formula  symmetry  system  functional  remark  volume [Å³/atom]  experiment
V2GaC  No. 160  -  r²SCAN  -  12  -
InB4NSb4  R3m  -  LDA  -  17  -
Sc2InO  No. 166  -  HSE  -  17  -
Ti5TaN6  No. 164  -  vdW-DF3-opt1  -  10  -
TiFeIrIn  No. 216  -  r2SCAN+rVV10  -  15  -
LaTi2PdRh  No. 107  -  MACE-MPA-0 (machine-learned potential)  -  21  -
VRh  No. 63  -  rev-vdW-DF2  -  13  VRh (P4/mmm): volume 13.58 Å³/atom (diffraction)
La3MnSb  No. 99  -  GGA-PBEsol  -  27  -
YRh2NiB  No. 123  +2% uniaxial strain along [100]  r2SCAN-L  -  14  -
RbYSe2  R3m  -  GGA-PBEsol  -  30  -
MoPdNi2Ge2  P4mm  -1.5% uniaxial strain along [001]  SevenNet-l3i5 (machine-learned potential)  -  14  -
GeSiC  P3m1  -2% uniaxial strain along [0001]  r²SCAN  -  14  -
YC6  No. 166  -  GGA-PBEsol  -  10  -
CrCuTe4  No. 10  -  GGA-PBEsol  -  25  -
K2BaSrSb2  No. 115  -  SCAN+rVV10  -  44  -
Be2Si2P3Sb  No. 5  -  HSE  -  18  -
TiZrSnS6  Cm  +1.6% biaxial strain in the (001) plane  rVV10  -  23  -
YInSb2S8  No. 12  -  HSE06+D3(BJ)  -  22  -
Ga3AlPAs3  No. 160  at 6 GPa  GGA-PBEsol  -  21  -
Al5P2AsN2  No. 119  at 3 GPa  PET-MAD-S 1.6 (machine-learned potential)  -  16  -
InAl4N2Sb3  No. 160  -  GGA-PBEsol  -  22  -
PtPd3  No. 166  -  EAM (force field)  -  15  -
cubic AlSb  -  at 2 GPa  GGA-PBEsol  -  28  AlSb (F-43m) at ambient pressure: volume 28.86 Å³/atom (diffraction)
SrCaF4  No. 123  -  GGA-PBEsol  -  15  -
Hf2ZnAl3  No. 166  -  r²SCAN  -  17  -
Be4Te3O  P-43m  -  OFR2  -  18  -
LiTiPdGa  No. 216  -  SOGGA  -  14  -
FeMoAl  P-3m1  -  EAM (force field)  not the ground state; doubtful: it relaxed to a cell whose proportions differ from the given one's by over 8%  15  -
SnSi7  R3m  -1% biaxial strain in the (0001) plane  PET-MAD-S 1.6 (machine-learned potential)  -  21  -
YCrSi  P4/nmm  -  optB88-vdW  not the ground state; doubtful  18  -
HgZn4Te5  No. 160  at 2 GPa  LDA  -  28  -
BaCe2Se3  P-3m1  -  GGA-PBEsol  -  28  -